DFT results

A free-standing 2D crystal of WMoS₂Se₂ was studied in PBEsol, where its E_vac − E_CBM equals 3.9 eV.
CaPbZr₂O₆ (space group Pmm2, orthorhombic) was studied in r2SCAN+rVV10, where its volume equals 14 Å³ per atom.
Within PET-OMAD-S (machine-learned potential), Sr₂MgWSe₆ (space group I4/m, tetragonal) is found to have a lowest optical phonon frequency at Γ (imaginary shown as negative) of -79.81 cm^-1.
CoAg (space group Cmmm, orthorhombic) was studied in EAM (force field) (remark: without LO-TO splitting), where its ω_max(Γ) equals 235 cm^-1.
BaZrS3 (space group P63/mmc) was studied in PBE, where its ΔHf equals -1.8 eV per atom.
CdHg₂Te₃ (space group C2, monoclinic) (+3% uniaxial strain along [100]) was studied in PBE (remark: doubtful), where its direction-averaged optical dielectric constant equals 12.10 and its isotropically averaged refractive index n(λ → ∞) equals 3.479.
Within PBE+D3(BJ), WMo₃S₇Se (space group P3m1, trigonal) is found to have a volume of 18 Å³ per atom.
calcite-type VBO₃ (-0.5% biaxial strain in the (0001) plane) was studied in PBEsol, where its density of electronic states g(E) within roughly 0.2 eV on either side of the Fermi level equals 0.395 states/eV per atom, its spin polarization near the Fermi level equals 100 %, its maximum atom-resolved spin moment equals 1.892 μB, its E_strained − E_unstrained equals 0.556 meV/atom and its average in-plane stress (tensile positive) equals -2.087 GPa.
TiMoN₂ (space group P3m1, trigonal) was studied in SevenNet-l3i5 (machine-learned potential), where its elastic stiffness c44 equals 25.58 GPa, its Hill-averaged Poisson ratio equals 0.421, its polycrystalline longitudinal elastic wave velocity vl equals 7.004 km s⁻¹, its S-wave velocity of the polycrystalline material equals 2.587 km s⁻¹ and its Debye temperature ΘD from the average sound velocity equals 380.2 K.
WMo₃S₈ (space group Pmm2, orthorhombic) (+2.4% biaxial strain in the (010) plane) was studied in HSE06@PBE, where its calculated Eg^dir equals 1.874 eV.
Within MS2, wurtzite GaN (space group P63mc) (+5.4% shear strain between [0001] and [11-20]) is found to have a calculated band gap Eg of 1.7 eV. As measured, unstrained GaN (2H, P63mc) has a band gap of 3.5 eV (2 K, gap at Gamma).
GaAlN₂ (space group P3m1, trigonal) (-1.5% uniaxial strain along [1-100], other dimensions held) was studied in MACE-MPA-0 (machine-learned potential), where its E_strained − E_unstrained equals 2.574 meV/atom and its uniaxial stress (tension positive) equals -4.968 GPa.
W₂MoO₉ (space group Cmmm, orthorhombic) (+2.4% uniaxial strain along [010], other dimensions held) was studied in HSE06@PBE, where its calculated Eg^dir equals 2.519 eV.
Within PBEsol+D3, rock salt AgCl (space group Fm3̄m, cubic) (-1.5% uniaxial strain along [110]) is found to have a volume of 20 Å³ per atom. Experimentally, unstrained AgCl (Fm-3m) has a volume of 21.33 Å³/atom (diffraction).
Cu₂Co₂N (space group P4/mmm, tetragonal) was studied in PBE, where its calculated density equals 7.869 g/cm^3, its average nearest-neighbor distance equals 2.039 Å, its unit-cell parameter a equals 3.855 Å, its lattice constant c equals 3.677 Å and its first-shell ⟨d⟩ at the Co site equals 2.499 Å.
Mg2CdHgTe4 (space group Cm) (+1.5% biaxial strain in the (001) plane, other dimensions held) was studied in PBEsol, where its electron band mass equals 0.09 m0.
Within GW (G₀W₀@PBE), K₂TaNbO₆ (space group Amm2, orthorhombic) (+1.5% biaxial strain in the (001) plane) is found to have a calculated band gap Eg of 2.7 eV. In experiments on unstrained KTa0.5Nb0.5O3 (alloy), the band gap is 3.6 eV.
PdBrI (space group R3m, rhombohedral) was studied in rev-vdW-DF2, where its calculated density equals 6.623 g/cm^3, its average nearest-neighbor distance equals 2.717 Å, its unit-cell parameter a equals 3.918 Å, its lattice constant c equals 17.72 Å and its Pd-site bond length averaged over the 6 nearest neighbours equals 2.728 Å.
w-BN (space group P63mc) (+2% biaxial strain in the (0001) plane) was studied in PBE+D3(BJ), where its volume equals 6 Å³ per atom. Measurements on unstrained BN (F-43m) find a volume of 5.91 Å³/atom (diffraction).
AlCu (space group R3̄m, rhombohedral) (on the lattice of NiCu) was studied in PBE, where its density of electronic states g(E) within roughly 0.2 eV on either side of the Fermi level equals 0.306 states/eV per atom and its mean Fermi speed equals 7.156 10⁵ m/s.
Y₂HfTiO₇ (space group Cm, monoclinic) (-0.5% biaxial strain in the (100) plane) was studied in PBEsol, where its unit-cell parameter a equals 6.773 Å, its length of lattice vector b equals 9.346 Å, its lattice constant c equals 5.354 Å, its calculated density equals 5.136 g/cm^3, its average nearest-neighbor distance equals 1.939 Å and its shortest Hf–neighbor distance in the first coordination shell equals 1.949 Å.
Within vdW-DF-cx, Cd3ZnTe2Se2 (space group Amm2) (-1.2% uniaxial strain along [001]) is found to have a volume of 29 Å³ per atom.
Within MACE-MPA-0 (machine-learned potential), Pt₂Ni₂SiGe₃ (space group Pm, monoclinic) is found to have a lowest optical phonon frequency at Γ (imaginary shown as negative) of 69.11 cm^-1.
Within PBE, Hf3N2O3 (space group Cmcm) (+1.5% uniaxial strain along [001]) is found to have an electron band mass of 0.91 m0.
BaO (space group P4/nmm, tetragonal) (on the lattice of PbO) was studied in PBE+D3(BJ), where its electron band mass equals 0.46 m0. In experiments on unstrained BaO (phase not stated), the electron mass is 0.59 m_e (600 K, Hall mobility).
Within PBE, NbNiSi (space group F4̄3m, cubic) (on the lattice of MoNiSi) is found to have a calculated band gap Eg of 0.0 eV.
Within GLLB-SC, SnTi₅N₈ (space group R3̄m, rhombohedral) (on the lattice of SnGe5N8) is found to have a calculated Eg^dir of 2.096 eV.
Y2Fe17C3 (space group R-3m) was studied in r2SCAN, where its net spin moment equals 1.8 Bohr magnetons per atom.
Within LAK, Ga₃AlSb₄ (space group R3m, rhombohedral) (+1.12% shear strain between [0001] and [1-100]) is found to have a calculated Eg^dir of 0.898 eV.
Within LDA, dyscrasite (Ag₃Sb) (space group Pmm2, orthorhombic) (remark: without LO-TO splitting) is found to have an ω_max(Γ) of 174 cm^-1.
GaB4P5 (space group Imm2) (at 0.5 GPa) was studied in MACE-MPA-0 (machine-learned potential), where its volume equals 13 Å³ per atom.
Hf₃TiO₈ (space group Cmmm, orthorhombic) was studied in SevenNet-l3i5 (machine-learned potential), where its volume equals 11 Å³ per atom.